Simulation summary

beta-FeSe in P4/nmm was studied in LDA, where its longitudinal elastic wave velocity equals 3.50 km s⁻¹, its shear wave velocity equals 2.01 km s⁻¹ and its Debye temperature TD equals 225 K. Experiment gives it a Debye temperature of 223 K (in the orthorhombic phase below about 90 K, from the low-temperature heat capacity, on a single crystal).